{"formula": "ZnCd4S2Te3", "sg": "R3m", "xc": "PBEsol", "elastic modulus C44 [GPa]": 13.43, "Voigt-Reuss-Hill Poisson ratio ν_VRH": 0.349, "isotropic aggregate V_P [km s⁻¹]": 3.571, "polycrystalline transverse sound velocity [km s⁻¹]": 1.718, "Debye temperature from elastic constants [K]": 187.4}
{"formula": "CsKIn2Pb2", "sg": "P4mm", "xc": "SOGGA", "elastic modulus C44 [GPa]": 5.28, "Voigt-Reuss-Hill Poisson ratio ν_VRH": 0.283, "isotropic aggregate V_P [km s⁻¹]": 2.096, "polycrystalline transverse sound velocity [km s⁻¹]": 1.153, "Debye temperature from elastic constants [K]": 115.5}
{"formula": "ScZnAsO", "sg": "R-3m", "xc": "MACE-MPA-0 (machine-learned potential)", "elastic modulus C44 [GPa]": 46.83, "Voigt-Reuss-Hill Poisson ratio ν_VRH": 0.324, "isotropic aggregate V_P [km s⁻¹]": 5.252, "polycrystalline transverse sound velocity [km s⁻¹]": 2.682, "Debye temperature from elastic constants [K]": 355.0}
{"formula": "AlPS4", "sg": "I-4", "xc": "PET-OMat-S (machine-learned potential)", "elastic modulus C44 [GPa]": 20.66, "Voigt-Reuss-Hill Poisson ratio ν_VRH": 0.234, "isotropic aggregate V_P [km s⁻¹]": 4.192, "polycrystalline transverse sound velocity [km s⁻¹]": 2.471, "Debye temperature from elastic constants [K]": 283.9}
{"formula": "Ag2CdPbS4", "sg": "I-42m", "xc": "PBEsol", "elastic modulus C44 [GPa]": 21.50, "Voigt-Reuss-Hill Poisson ratio ν_VRH": 0.391, "isotropic aggregate V_P [km s⁻¹]": 3.720, "polycrystalline transverse sound velocity [km s⁻¹]": 1.573, "Debye temperature from elastic constants [K]": 182.2}
{"formula": "Rb2AgAuTe2", "sg": "P-6m2", "xc": "N12", "elastic modulus C44 [GPa]": 9.76, "Voigt-Reuss-Hill Poisson ratio ν_VRH": 0.270, "isotropic aggregate V_P [km s⁻¹]": 2.751, "polycrystalline transverse sound velocity [km s⁻¹]": 1.545, "Debye temperature from elastic constants [K]": 157.7}
{"formula": "Ti6ZnTe2", "sg": "P-62m", "xc": "PBEsol", "elastic modulus C44 [GPa]": 55.13, "Voigt-Reuss-Hill Poisson ratio ν_VRH": 0.316, "isotropic aggregate V_P [km s⁻¹]": 5.479, "polycrystalline transverse sound velocity [km s⁻¹]": 2.843, "Debye temperature from elastic constants [K]": 365.4}
{"formula": "Ni4InAl3", "sg": "P4/mmm", "xc": "PET-OMat-S (machine-learned potential)", "elastic modulus C44 [GPa]": 87.26, "Voigt-Reuss-Hill Poisson ratio ν_VRH": 0.308, "isotropic aggregate V_P [km s⁻¹]": 5.723, "polycrystalline transverse sound velocity [km s⁻¹]": 3.013, "Debye temperature from elastic constants [K]": 427.7}
{"formula": "Cd4STe3", "sg": "I-42m", "xc": "Stillinger-Weber (force field)", "elastic modulus C44 [GPa]": 27.39, "maximum phonon frequency at Γ (simulation cell) [cm-1]": 334.8, "Voigt-Reuss-Hill Poisson ratio ν_VRH": 0.284, "isotropic aggregate V_P [km s⁻¹]": 3.695, "polycrystalline transverse sound velocity [km s⁻¹]": 2.029, "Debye temperature from elastic constants [K]": 213.2}
{"formula": "Pd5Ag4", "sg": "I4/mmm", "xc": "MACE-MPA-0 (machine-learned potential)", "elastic modulus C44 [GPa]": 60.08, "Voigt-Reuss-Hill Poisson ratio ν_VRH": 0.343, "isotropic aggregate V_P [km s⁻¹]": 3.937, "polycrystalline transverse sound velocity [km s⁻¹]": 1.923, "Debye temperature from elastic constants [K]": 252.4}
{"formula": "PdIn2F6", "sg": "Fm-3m", "xc": "LDA", "elastic modulus C44 [GPa]": 4.91, "Voigt-Reuss-Hill Poisson ratio ν_VRH": 0.413, "isotropic aggregate V_P [km s⁻¹]": 2.685, "polycrystalline transverse sound velocity [km s⁻¹]": 1.034, "Debye temperature from elastic constants [K]": 140.5}
{"formula": "CaMg3Zn", "sg": "I4mm", "xc": "SevenNet-0 (machine-learned potential)", "remark": "doubtful: the cell is unstable against strain in DFT", "elastic modulus C44 [GPa]": 16.91, "Voigt-Reuss-Hill Poisson ratio ν_VRH": 0.396}
{"formula": "CaAg3B", "sg": "P-6m2", "xc": "MACE-MPA-0 (machine-learned potential)", "elastic modulus C44 [GPa]": 8.85, "Voigt-Reuss-Hill Poisson ratio ν_VRH": 0.368, "isotropic aggregate V_P [km s⁻¹]": 3.573, "polycrystalline transverse sound velocity [km s⁻¹]": 1.634, "Debye temperature from elastic constants [K]": 206.3}
{"formula": "tetragonal strontium molybdate(VI)", "xc": "PBEsol", "elastic modulus C44 [GPa]": 34.28, "maximum phonon frequency at Γ (simulation cell) [cm-1]": 880.8, "Voigt-Reuss-Hill Poisson ratio ν_VRH": 0.297, "isotropic aggregate V_P [km s⁻¹]": 4.966, "polycrystalline transverse sound velocity [km s⁻¹]": 2.670, "Debye temperature from elastic constants [K]": 364.7, "expt.": "C44 = 34.9 GPa (tetragonal, single crystal, 298 K), Poisson's ratio = 0.301 (Hill average from single-crystal elastic constants, ultrasonic pulse), longitudinal speed of sound = 5.079 km/s (Hill average from single-crystal elastic constants, ultrasonic pulse), transverse speed of sound = 2.712 km/s (Hill average from single-crystal elastic constants, ultrasonic pulse), Debye temperature = 373 K (calorimetric, relaxation calorimetry)"}
{"formula": "ScHf4N4", "sg": "I4/m", "xc": "PET-OMat-S (machine-learned potential)", "elastic modulus C44 [GPa]": 116.4, "Voigt-Reuss-Hill Poisson ratio ν_VRH": 0.239, "isotropic aggregate V_P [km s⁻¹]": 5.619, "polycrystalline transverse sound velocity [km s⁻¹]": 3.291, "Debye temperature from elastic constants [K]": 462.0}
{"formula": "Mo2BP", "sg": "P63/mmc", "xc": "PET-OMAD-S (machine-learned potential)", "elastic modulus C44 [GPa]": 173.9, "Voigt-Reuss-Hill Poisson ratio ν_VRH": 0.322, "isotropic aggregate V_P [km s⁻¹]": 6.737, "polycrystalline transverse sound velocity [km s⁻¹]": 3.455, "Debye temperature from elastic constants [K]": 494.2}
{"formula": "Ba2AgCu", "sg": "R3m", "xc": "LDA", "elastic modulus C44 [GPa]": 0.25}
{"formula": "TiVRu2Si4", "sg": "P4/mmm", "xc": "HSE06", "elastic modulus C44 [GPa]": 1.17, "Voigt-Reuss-Hill Poisson ratio ν_VRH": 0.450, "isotropic aggregate V_P [km s⁻¹]": 6.093, "polycrystalline transverse sound velocity [km s⁻¹]": 1.843, "Debye temperature from elastic constants [K]": 267.2}
{"formula": "Ta4Nb3V", "sg": "P4/mmm", "xc": "PET-OMat-S (machine-learned potential)", "elastic modulus C44 [GPa]": 11.92, "Voigt-Reuss-Hill Poisson ratio ν_VRH": 0.448, "isotropic aggregate V_P [km s⁻¹]": 4.055, "polycrystalline transverse sound velocity [km s⁻¹]": 1.250, "Debye temperature from elastic constants [K]": 162.7}
{"formula": "Cu2TlAlS4", "sg": "I-4", "xc": "SevenNet-l3i5 (machine-learned potential)", "elastic modulus C44 [GPa]": 29.78, "maximum phonon frequency at Γ (simulation cell) [cm-1]": 394.6, "Voigt-Reuss-Hill Poisson ratio ν_VRH": 0.354, "isotropic aggregate V_P [km s⁻¹]": 4.490, "polycrystalline transverse sound velocity [km s⁻¹]": 2.133, "Debye temperature from elastic constants [K]": 260.1}
{"formula": "PbSiS4", "sg": "I-4", "xc": "PET-OMat-S (machine-learned potential)", "elastic modulus C44 [GPa]": 11.67, "Voigt-Reuss-Hill Poisson ratio ν_VRH": 0.242, "isotropic aggregate V_P [km s⁻¹]": 2.512, "polycrystalline transverse sound velocity [km s⁻¹]": 1.466, "Debye temperature from elastic constants [K]": 157.9}
{"formula": "CsLiTe", "sg": "P-6m2", "xc": "MACE-MPA-0 (machine-learned potential)", "elastic modulus C44 [GPa]": 10.40, "Voigt-Reuss-Hill Poisson ratio ν_VRH": 0.206, "isotropic aggregate V_P [km s⁻¹]": 2.942, "polycrystalline transverse sound velocity [km s⁻¹]": 1.791, "Debye temperature from elastic constants [K]": 174.7}
{"formula": "NiGeO3", "sg": "R-3", "xc": "MACE-MPA-0 (machine-learned potential)", "elastic modulus C44 [GPa]": 87.86, "Voigt-Reuss-Hill Poisson ratio ν_VRH": 0.293, "isotropic aggregate V_P [km s⁻¹]": 7.547, "polycrystalline transverse sound velocity [km s⁻¹]": 4.086, "Debye temperature from elastic constants [K]": 630.5}
{"formula": "V8Pd", "sg": "I4/mmm", "xc": "MACE-MPA-0 (machine-learned potential)", "elastic modulus C44 [GPa]": 44.78, "Voigt-Reuss-Hill Poisson ratio ν_VRH": 0.376, "isotropic aggregate V_P [km s⁻¹]": 6.020, "polycrystalline transverse sound velocity [km s⁻¹]": 2.682, "Debye temperature from elastic constants [K]": 378.4}
{"formula": "AgZn2GaTe4", "sg": "I-42m", "xc": "MACE-MPA-0 (machine-learned potential)", "elastic modulus C44 [GPa]": 23.90, "Voigt-Reuss-Hill Poisson ratio ν_VRH": 0.317, "isotropic aggregate V_P [km s⁻¹]": 3.385, "polycrystalline transverse sound velocity [km s⁻¹]": 1.754, "Debye temperature from elastic constants [K]": 186.5}
{"formula": "WIr2Ni", "sg": "I4/mmm", "xc": "SevenNet-0 (machine-learned potential)", "elastic modulus C44 [GPa]": 125.8, "Voigt-Reuss-Hill Poisson ratio ν_VRH": 0.380, "isotropic aggregate V_P [km s⁻¹]": 4.554, "polycrystalline transverse sound velocity [km s⁻¹]": 2.005, "Debye temperature from elastic constants [K]": 279.7}
{"formula": "LaAg5", "sg": "P6/mmm", "xc": "PET-OMat-S (machine-learned potential)", "elastic modulus C44 [GPa]": 17.82, "Voigt-Reuss-Hill Poisson ratio ν_VRH": 0.363, "isotropic aggregate V_P [km s⁻¹]": 3.335, "polycrystalline transverse sound velocity [km s⁻¹]": 1.547, "Debye temperature from elastic constants [K]": 185.7}
{"formula": "Mg2GeTe4", "sg": "I-42m", "xc": "MACE-MPA-0 (machine-learned potential)", "elastic modulus C44 [GPa]": 14.09, "Voigt-Reuss-Hill Poisson ratio ν_VRH": 0.314, "isotropic aggregate V_P [km s⁻¹]": 2.846, "polycrystalline transverse sound velocity [km s⁻¹]": 1.483, "Debye temperature from elastic constants [K]": 149.7}
{"formula": "AgBiSTe", "sg": "R3m", "xc": "PET-OMAD-S (machine-learned potential)", "elastic modulus C44 [GPa]": 26.65, "Voigt-Reuss-Hill Poisson ratio ν_VRH": 0.313, "isotropic aggregate V_P [km s⁻¹]": 3.345, "polycrystalline transverse sound velocity [km s⁻¹]": 1.746, "Debye temperature from elastic constants [K]": 200.3}
{"formula": "Cu6InSn", "sg": "P-6m2", "xc": "MACE-MPA-0 (machine-learned potential)", "elastic modulus C44 [GPa]": 38.90, "Voigt-Reuss-Hill Poisson ratio ν_VRH": 0.353, "isotropic aggregate V_P [km s⁻¹]": 4.138, "polycrystalline transverse sound velocity [km s⁻¹]": 1.972, "Debye temperature from elastic constants [K]": 271.2}
{"formula": "Sr3NF3", "sg": "Pm-3m", "xc": "optPBE-vdW", "elastic modulus C44 [GPa]": 32.20, "Voigt-Reuss-Hill Poisson ratio ν_VRH": 0.229, "isotropic aggregate V_P [km s⁻¹]": 5.346, "polycrystalline transverse sound velocity [km s⁻¹]": 3.168, "Debye temperature from elastic constants [K]": 385.1}
{"formula": "InGa3N3As", "sg": "P3m1", "xc": "PET-OMat-S (machine-learned potential)", "elastic modulus C44 [GPa]": 50.16, "Voigt-Reuss-Hill Poisson ratio ν_VRH": 0.289, "H_V (empirical estimate) [GPa]": 7.938, "isotropic aggregate V_P [km s⁻¹]": 5.467, "polycrystalline transverse sound velocity [km s⁻¹]": 2.977, "Debye temperature from elastic constants [K]": 397.1}